DFT results

Ga₅CoHf in P4/mmm by r2SCAN → V/N 15.7 Å3/atom
Ca2Tl3Bi3 in Pmmm by r²SCAN+rVV10 → V/N 29.4 Å3/atom
CaNaSb₃O₉ in R3̄ by r2SCAN → V/N 13.2 Å3/atom
YOF in Fddd by PBEsol → V/N 13.0 Å3/atom [measured: YOF (R-3m): volume = 13.10 Å³/atom (diffraction)]
ordered Na₂Hg₀.₂₅Cd₀.₇₅Br₄ in Pm by r²SCAN+rVV10 → V/N 27.8 Å3/atom
Ir₂ZnSe₄ in Fd3̄m by r2SCAN → V/N 20.7 Å3/atom
Ra2AlNbO6 in Fm-3m by r2SCAN → V/N 13.3 Å3/atom
Sn₂InPt₂ in P3̄m1 by r2SCAN → V/N 21.5 Å3/atom
AlInS₃ in Cc by r2SCAN → V/N 24.6 Å3/atom
Sn2GeS6 in P-31m by r²SCAN+rVV10 → V/N 22.1 Å3/atom
PtRhSb in Pnma by r2SCAN → V/N 17.3 Å3/atom
schafarzikite-type ZnSb₂O₄ by r2SCAN → V/N 15.6 Å3/atom [measured: volume = 15.28 Å³/atom (diffraction)]
YNaPo₂ in I4₁/amd by r²SCAN+rVV10 → V/N 32.9 Å3/atom
K2NiF4-type ZnK₂F₄ by r²SCAN+rVV10 → V/N 15.0 Å3/atom [measured: volume = 15.42 Å³/atom (diffraction)]
Sn₂Cu₂ZrMg in P4̄m2 by r2SCAN → V/N 19.8 Å3/atom
Al₄ThTb in P6/mmm by r2SCAN → V/N 21.8 Å3/atom
SnNa₂S₃ in C2/m by r2SCAN → V/N 21.2 Å3/atom
Ag₈Pt₁₇Ge₃ in R32 by r²SCAN+rVV10 → V/N 15.6 Å3/atom
SrAl₂O₇B₂ in R3̄c by r2SCAN → V/N 13.9 Å3/atom [measured: volume = 13.76 Å³/atom (diffraction)]
Hf₈P₉Se₇ in P4mm by r²SCAN+rVV10 → V/N 17.7 Å3/atom
VUO₅F in C2/m by r2SCAN → V/N 15.3 Å3/atom
Ba₂Ca₂Hf₂O₉ in P2₁ by r2SCAN → V/N 15.0 Å3/atom
AuPdBa₂ in Amm2 by r2SCAN → V/N 32.2 Å3/atom
MgSb₂O₆ in P3̄1m by r2SCAN → V/N 11.7 Å3/atom [measured: MgSb2O6 (P42/mnm): volume = 10.97 Å³/atom (diffraction)]